Within rev-vdW-DF2, trigonal intermetallic CoAgNi in #156 (-0.75% uniaxial strain along [0001]) (remark: doubtful) is found to have a D(E) averaged from about 0.4 eV below to about 0.4 eV above E_F of 1.145 states/eV per atom, a largest atomic spin magnetic moment of 1.717 μ_B, an E_strain of 0.481 meV per atom and a uniaxial stress (tension positive) of -1.621 GPa.
Within DFT-r2SCAN, WMo3N4 in P63mc is found to have an average volume per atom of 10.1 Å^3/atom.
Within PBE+D3(BJ), Ge2CO2 in I-4m2 (-0.8% biaxial strain in the (001) plane) is found to have a static dielectric constant ε_0 of 8.9.
Within DFT-PBEsol, monoclinic NbSiCSn in #8 (at 0.5 GPa) is found to have a D(E) averaged from about 0.4 eV below to about 0.4 eV above E_F of 0.453 states/eV per atom.
Within DFT-PBE, monoclinic calcium titanium cadmium antimonide CaTiCd4Sb4 in #10 (+2.4% uniaxial strain along [010]) is found to have a D(E) averaged from about 0.2 eV below to about 0.2 eV above E_F of 0.406 states/eV per atom, a spin polarization around the Fermi energy of 69.25 % and a largest atomic spin magnetic moment of 1.782 μ_B.
Within GW (G₀W₀@PBE), PbSrTi2O6 in P4/mmm is found to have a theoretical E_g^dir of 3.206 eV.
As measured, unstrained Sb2Se3 (orthorhombic, Pnma) has a smallest direct gap of 1.17 eV (298 K). orthorhombic Sb2Se3 in Pnma (+3% biaxial strain in the (100) plane, other dimensions held) was studied in PBE+D3(BJ), where its theoretical E_g^dir equals 0.840 eV.
orthorhombic tungsten titanium silicide WTiSi2 in #26 (-2% uniaxial strain along [001]) was studied in DFT-PBEsol, where its average volume per atom equals 14.1 Å^3/atom.
tetragonal intermetallic MnCoPd in #107 was studied in DFT-PBEsol (remark: doubtful), where its net magnetization equals 1.53 Bohr magnetons per atom.
rhombohedral Ti7CN6 in #166 (-3.6% uniaxial strain along [1-100]) was studied in DFT-r2SCAN, where its average transverse strain equals 0.865 %.
orthorhombic calcium titanium tin oxide Ca2TiSnO6 in #25 was studied in DFT-PBEsol (remark: without LO-TO splitting), where its highest-frequency Γ mode without LO–TO splitting equals 793 cm⁻¹.
Within DFT-PBEsol, B1 niobium carbide (-1.6% biaxial strain in the (001) plane) is found to have a D(E) averaged from about 0.2 eV below to about 0.2 eV above E_F of 0.349 states/eV per atom, an average band velocity magnitude at E_F of 8.363 10⁵ m/s, an E_strain of 15.52 meV per atom and a half-trace of the in-plane stress tensor (compression negative) of -14.17 GPa.
trigonal Hf4Al2CN in #164 was studied in DFT-PBEsol, where its formation energy equals -0.98 eV atom⁻¹.
Within GFN1-xTB (tight binding), hexagonal GaB5N3As3 in #187 (remark: doubtful: it relaxed to a cell whose proportions differ from the given one's by over 8%; without LO-TO splitting) is found to have a highest-frequency Γ mode without LO–TO splitting of 1137 cm⁻¹.
YZn4Al8 in I4/mmm was studied in PET-OMat-S (machine-learned potential), where its shear modulus (VRH average) equals 14.72 GPa, its Young's modulus E in the Hill approximation equals 41.37 GPa, its C11 equals 87.90 GPa, its C12 equals 63.70 GPa, its C13 equals 63.41 GPa and its C33 equals 102.3 GPa.
NbMoCN in P3m1 (P3m1 order with 25% unlike pairs) was studied in DFT-PBE, where its theoretical VBM–CBM gap equals 0.00 eV.
monoclinic tantalum niobium nitride TaNb2N3 in #8 was studied in DFT-PBEsol, where its a-axis length equals 7.651 Å, its cell parameter along the b axis equals 2.931 Å, its unit-cell parameter c equals 5.829 Å, its density ρ equals 10.62 g/cm3, its average nearest-neighbor distance ⟨d_NN⟩ equals 2.210 Å and its cell angle beta (conventional cell) equals 102.2 degrees.
Within PBE+D3(BJ), HfZrVTe6 in P3m1 (+4.5% uniaxial strain along [1-100]) is found to have a D(E) averaged from about 0.2 eV below to about 0.2 eV above E_F of 0.483 states/eV per atom, a spin polarization around the Fermi energy of 40.41 %, a largest atomic spin magnetic moment of 1.428 μ_B and a uniaxial stress (tension positive) of 2.548 GPa.
Within DFT-PBE, tetragonal intermetallic Nb2Ru3Co3 in #115 (+1% uniaxial strain along [100]) is found to have a D(E) averaged from about 0.2 eV below to about 0.2 eV above E_F of 1.061 states/eV per atom.
Within PET-OMat-S (machine-learned potential), trigonal intermetallic Zr10Pb7 in #162 is found to have a minimum optical phonon frequency ω_min at the Γ point (imaginary modes negative) of 56.46 cm⁻¹.
tetragonal potassium lanthanum tin oxide KLaSn2O6 in #123 (+0.5% biaxial strain in the (110) plane) was studied in DFT (LDA), where its a-axis length equals 4.010 Å, its unit-cell parameter c equals 8.145 Å, its density ρ equals 6.483 g/cm3, its average nearest-neighbor distance ⟨d_NN⟩ equals 2.168 Å, its min. K–1NN distance equals 2.823 Å and its distance from potassium to the furthest atom in its first coordination sphere equals 3.059 Å.
In the lab, Mg2Si (Fm-3m) shows a band gap of 0.77 eV (cubic). Within DFT-HSE06, antifluorite magnesium silicide is found to have a theoretical VBM–CBM gap of 0.59 eV.
orthorhombic cadmium mercury sulfide Cd2HgS3 in #44 (-0.75% biaxial strain in the (001) plane) was studied in Stillinger-Weber (force field), where its minimum optical phonon frequency ω_min at the Γ point (imaginary modes negative) equals 85.79 cm⁻¹.
RuNbO4 in P21/c was studied in LAK (remark: doubtful: it includes the strain energy of another functional's geometry), where its formation energy equals -1.97 eV atom⁻¹.
PtCu5Al2 in R-3m was studied in DFT-PBE, where its average volume per atom equals 13.0 Å^3/atom.
Experimentally, PbTiO3 (Pm-3m) has a = 3.97 Å (cubic). Experimentally, PbTiO3 (P4mm) has a density of 7.9 g/cm³ (single crystal). cubic lead titanate in #221 was studied in DFT-PBE, where its a-axis length equals 3.969 Å, its density ρ equals 8.050 g/cm3 and its average nearest-neighbor distance ⟨d_NN⟩ equals 2.149 Å.
monoclinic In4P3As in #8 was studied in HSE06@PBE, where its theoretical E_g^dir equals 1.054 eV.
tetragonal tin cadmium oxide SnCdO2 in #99 was studied in MACE-MPA-0+D3(BJ) (machine-learned potential), where its average volume per atom equals 16.1 Å^3/atom.
When Rb2PtF6 (P-3m1) is measured, the refractive index is 1.512 (powder, at 589 nm, along c, grain immersion in white light). trigonal rubidium hexafluoroplatinate(IV) (Rb2PtF6) in #164 was studied in DFT-PBE, where its minimum optical phonon frequency ω_min at the Γ point (imaginary modes negative) equals 49.88 cm⁻¹, its mean high-frequency relative permittivity equals 2.328, its orientationally averaged refractive index in the long-wavelength limit equals 1.526 and its n_e − n_o equals -0.039.
cubic KCdF3 in Pm-3m was studied in DFT-PBEsol (remark: doubtful), where its m_h* (harmonic average over directions) equals 0.898 m_e.
tetragonal Ti2VC2N in #107 was studied in PW91, where its D(E) averaged from about 0.2 eV below to about 0.2 eV above E_F equals 0.430 states/eV per atom.
Within DFT-PBEsol, HfZr3O8 in P-4m2 (+0.5% biaxial strain in the (001) plane) is found to have a lattice strain perpendicular to the (001) planes of -0.203 %.